DFT results

## InB3P4 (space group #38)
rVV10 results
volume: 20 Å³ per atom

## Zr4CoAu (space group #97)
PBE results
a: 6.672 angstrom
lattice parameter c: 5.342 angstrom
density: 8.669 g/cm^3
avg. NN distance r_NN: 2.785 angstrom
smallest first-neighbour distance of gold: 2.671 angstrom
d_max from Au to its first coordination shell: 2.841 angstrom

## Cu2BiSb (space group P-6m2), -1% biaxial strain in the (0001) plane
PBE results
volume: 21 Å³ per atom

## Au3Si (space group #225)
PET-OMat-S (machine-learned potential) results
lowest Γ-point phonon frequency excluding acoustic modes (imaginary reported as negative): -53.86 1/cm

## Ru3HgC (space group #221), -2% axial strain in the [110] direction
PBE results
volume: 14 Å³ per atom

## W2O3Te3 (space group Cmm2)
PET-MAD-S 1.6 (machine-learned potential) results
remark: doubtful: it relaxed to a cell whose proportions differ from the given one's by over 8%
Voigt–Reuss–Hill shear modulus: 10.37 GPa
modulus of elasticity (Hill average): 25.95 GPa

## TaRuIrCo (space group Pmmm), +3.6% uniaxial strain along [010]
PET-OMat-S (machine-learned potential) results
volume: 14 Å³ per atom

## Cs2FCl (space group #166)
PBE+D3 results
volume: 36 Å³ per atom

## K2WCl6 (space group #225), (001)-plane biaxial strain: -0.5%
PBE results
mean density of states in a window of roughly ±0.2 eV centred on E_F: 1.233 states/eV per atom
strain-induced change in total energy: 0.129 meV per atom
average in-plane stress (tensile positive): -0.094 GPa

## MgCrO4 (space group #63), +2% axial strain in the [001] direction
optB88-vdW results
CBM effective mass: 2.64 m_0

## MnNiP2S6 (space group C2)
rev-vdW-DF2 results
formation energy: -0.4 eV atom⁻¹

## Sc2InGa3N6 (space group #6)
PBEsol results
formation energy: -0.7 eV atom⁻¹

## CdHg3Te4 (space group P-4m2), +4.5% shear strain between [100] and [001]
PBEsol results
avg. NN distance r_NN: 2.809 angstrom
smallest first-neighbour distance of cadmium: 2.802 angstrom
d_max from Cd to its first coordination shell: 2.824 angstrom

## NiAu (space group P4/mmm), spins ferromagnetic
PBE results
formation energy: 0.1 eV atom⁻¹

## TaAl (space group P4/mmm), -1% uniaxial strain along [001]
rSCAN results
volume: 17 Å³ per atom

## CoFe (space group #187)
PBEsol results
elastic-constant Debye temperature T_D: 622.4 K

## Cd2SeTe (space group #156)
PBE0 results
calculated VBM–CBM gap: 1.6 eV

## Be (space group #194), +1.6% biaxial strain in (0001), no Poisson relaxation
PBEsol results
lowest Γ-point phonon frequency excluding acoustic modes (imaginary reported as negative): 466.9 1/cm

## GaAlAs2 (space group #156)
PET-OMat-S (machine-learned potential) results
lowest Γ-point phonon frequency excluding acoustic modes (imaginary reported as negative): 62.69 1/cm

## Al3P2As (space group #156)
PBE+D3 results
bulk modulus B: 79 GPa

## Fe3Pt (space group P4/mmm), on the lattice of Fe3Co
PBEsol results
avg. NN distance r_NN: 2.425 angstrom
⟨d⟩ from the Pt site to its 8 NNs: 2.425 angstrom

## TaWTe8 (space group #89)
PET-OMat-S (machine-learned potential) results
formation energy: -0.1 eV atom⁻¹

## MnFe3Ni12 (space group P4/mmm), +1.6% biaxial strain in the (001) plane, other dimensions held
SevenNet-0 (machine-learned potential) results
strain-induced change in total energy: 6.842 meV per atom
average in-plane stress (tensile positive): 5.990 GPa

## Sr3Co2O5Cl2 (space group #139)
PBE+D3(BJ) results
a: 3.838 angstrom
lattice parameter c: 24.11 angstrom
density: 4.971 g/cm^3
avg. NN distance r_NN: 2.247 angstrom
smallest first-neighbour distance of cobalt: 1.837 angstrom
d_max from Co to its first coordination shell: 1.936 angstrom
expt.: a = 3.891, c = 23.875 Å (diffraction)

## Ru3Co5 (space group Pmm2), +3% biaxial strain in the (010) plane
LDA results
mean density of states in a window of roughly ±0.2 eV centred on E_F: 1.604 states/eV per atom
strain-induced change in total energy: 38.60 meV per atom
average in-plane stress (tensile positive): 17.79 GPa

## Ba2TiMnO6 (space group #123)
SevenNet-l3i5 (machine-learned potential) results
remark: not the ground state
Voigt–Reuss–Hill shear modulus: 93.32 GPa
modulus of elasticity (Hill average): 231.0 GPa
C11: 303.8 GPa
C12: 91.63 GPa
C13: 83.23 GPa
C33: 215.2 GPa

## TiVO4, sheet
PBE results
mean density of states in a window of roughly ±0.2 eV centred on E_F: 0.590 states/eV per atom
electron spin polarization in an energy window around E_F: 100 %
max. atomic spin moment m_s: 0.967 μB

## VWO5 (space group I4mm)
r2SCAN+rVV10 results
calculated VBM–CBM gap: 0.0 eV

## Ni8Ge3Si5 (space group #8), -2.4% axial strain in the [010] direction
LDA results
calculated VBM–CBM gap: 0.0 eV

## Ruddlesden-Popper Sr2MoO4, using the Sr2SnO4 cell parameters
LDA results
net magnetization: 0.1 Bohr magnetons per atom

## Z-phase NbCrN, (001)-plane biaxial strain: -1.2%
PET-OMat-S (machine-learned potential) results
strain-induced change in total energy: 6.789 meV per atom
average in-plane stress (tensile positive): -8.243 GPa

## SrCaZrCrO6 (space group #47)
CHGNet 0.3.0 (machine-learned potential) results
remark: without LO-TO splitting
highest optical phonon frequency at Γ: 850 1/cm